When monoclinic Tm2(CN2)3 (thulium carbodiimide) in C2/m, No. 12 is calculated with r²SCAN (remark: 4f levels left out), the calculated band gap is 2.80 eV.
We ran an optimally tuned hybrid with spin-orbit coupling on orthorhombic TiSnO4 in Cmmm, No. 65 and found that its calculated band gap is 3.70 eV.
We ran r²SCAN+rVV10 on Ga4SbP3 in Amm2 and found that its calculated band gap is 0.47 eV.
When monoclinic Ga24HfSi5O48 in P2/m, No. 10 is calculated with r²SCANh, the calculated band gap is 4.36 eV.
When trigonal BiGeSe3 in P-31m, No. 162 is calculated with HSE06+D3, the calculated band gap is 0.71 eV.
When tetragonal Sr5B4TeO14 in P4/mnc, No. 128 is calculated with r²SCAN, the calculated band gap is 3.54 eV.
We ran r²SCAN on triclinic Li4TeO5 in P-1, No. 2 and found that its calculated band gap is 3.75 eV.
We ran HSE on La2Zn2O5 in C2/c and found that its calculated band gap is 4.09 eV.
We ran HSE on orthorhombic KNaSiF6 (potassium sodium hexafluorosilicate) in Pnma, No. 62 and found that its calculated band gap is 9.77 eV.
We ran r²SCAN on monoclinic ordered BePbSb0.5P1.5 in C2, No. 5 and found that its calculated band gap is 0.00 eV.
We ran HSE on TlNiF6 in R-3 and found that its calculated band gap is 3.39 eV.
When orthorhombic Hf2ZrN4 in Pnma, No. 62 is calculated with G0W0 with spin-orbit coupling, the calculated band gap is 0.57 eV.
We ran r²SCAN on rhombohedral Zr2Mo2C3 in R-3m, No. 166 and found that its calculated band gap is 0.00 eV.
When Rb2Cu2ZrS4 in C2/m is calculated with DD-r²SCANH with spin-orbit coupling, the calculated band gap is 0.92 eV.
We ran HSE on monoclinic La2Y3Ru2 in C2/c, No. 15 and found that its calculated band gap is 0.00 eV.
We ran HSE on olivine-type Mg2SnS4 and found that its calculated band gap is 3.25 eV. As measured, it has a band gap of 2.05 eV (orthorhombic, approximate).
When tetragonal LiUF5 in I41/a, No. 88 is calculated with r²SCAN+rVV10, the calculated band gap is 0.84 eV.
When trigonal Hf2(CN2)N2 in P-3m1, No. 164 is calculated with G0W0 with spin-orbit coupling, the calculated band gap is 3.73 eV.
We ran r²SCAN on orthorhombic Ca2CuAg in Amm2, No. 38 and found that its calculated band gap is 0.00 eV.
We ran r²SCAN on La4CoSi5O18 in Pm and found that its calculated band gap is 1.27 eV.
We ran HSE on (NH4)2Mg3(SO4)3(OH)2·2H2O in Cmc21 and found that its calculated band gap is 7.23 eV.
We ran HSE on rhombohedral CaVO2 in R-3m, No. 166 and found that its calculated band gap is 3.28 eV.
We ran DD-r²SCANH with spin-orbit coupling on monoclinic Cs3GaSe3 in P21/c, No. 14 and found that its calculated band gap is 4.09 eV.
We ran HSE on IO3 in P-1 and found that its calculated band gap is 3.49 eV.
We ran r²SCAN on FeGaSi in I4mm and found that its calculated band gap is 0.00 eV.
We ran r²SCAN on monoclinic Gd24YGa7O48 in Cm, No. 8 and found that its calculated band gap is 4.08 eV.
We ran HSE on PdSnS in P213 and found that its calculated band gap is 0.34 eV.
When tetragonal NaBa8Zn7As8F8 in I-4m2, No. 119 is calculated with r²SCANh, the calculated band gap is 0.00 eV.
We ran HSE on orthorhombic Zn3Ti2O7 in Cmc21, No. 36 and found that its calculated band gap is 4.25 eV.
When triclinic ordered CuIn0.5Al0.5Se0.5S1.5 in P1, No. 1 is calculated with HSE, the calculated band gap is 1.88 eV.
When PtIn6Ge2O9 in Fm-3m is calculated with HSE, the calculated band gap is 2.62 eV.
When monoclinic SrNb2O6 (strontium metaniobate) in P21/c, No. 14 is calculated with HSE, the calculated band gap is 4.53 eV. Experiment gives it a band gap of 4.18 eV (powder, UV-vis diffuse reflectance absorption edge).